Calculations on CsCl-type ZnEr with GGA-PBEsol yield a magnetic moment per atom of 1.19 μ_B/atom.

With rev-vdW-DF2, we obtain for AlB3N3P (Imm2) (external pressure of 4.5 GPa) a d_max from N to its first coordination shell of 1.447 angstrom and a volume change of -7.945 %.

Calculations on Si8C3Ge5 (Cm) (+1.2% biaxial strain in the (001) plane) with GGA-PBEsol yield a lattice parameter a of 24.14 angstrom, a unit-cell edge length b of 3.557 angstrom, a cell length c of 6.248 angstrom, a mass density of 3.879 g/cc, a nearest-neighbor distance averaged over all atoms of 2.128 angstrom and a minimum first-shell distance around C of 1.908 angstrom.

Calculations on CdVSc (I4mm) with AM05 yield a density of states within about 0.2 eV of the Fermi energy of 0.771 states/eV per atom and a Fermi-surface average of vF of 2.517 10⁵ m/s.

Calculations on AlIn3PAs3 (R3m) with PET-OMat-S+D3(BJ) (machine-learned potential) yield a V/N of 26.3 Å³/atom.

With PW91, we obtain for dicesium trisulfide (Cmc21) a V/N of 35.9 Å³/atom. In experiments on Cs2S3 (Cmc21), the volume is 34.21 Å³/atom (diffraction).

Calculations on polar orthorhombic hafnia (Pca21) (biaxially strained by -2% in the (001) plane) with GGA-PBE yield a V/N of 10.9 Å³/atom. As measured, unstrained HfO2 (P21/c) has a volume of 11.53 Å³/atom (diffraction).

Calculations on ordered Hf0.8Zr0.2N (R-3m) (ε_[11-20] = +0.5%, uniaxial) with GGA-PBEsol yield a V/N of 11.4 Å³/atom.

Calculations on VO2 (Fm-3m) with revPBE yield a V/N of 9.2 Å³/atom. Experimentally, VO2 (P21/c) has a volume of 9.79 Å³/atom (diffraction).

Calculations on ZnPbSeTe (R3m) with DFT-LDA yield a calculated minimum direct band gap of 1.174 eV.

With r2SCAN+rVV10, we obtain for GaCdInO4 (R3m) (at 7.5 GPa) a V/N of 12.1 Å³/atom.

With r2SCAN meta-GGA, we obtain for Ag7LiO4 (R-3m) an E_f of -0.39 eV atom⁻¹.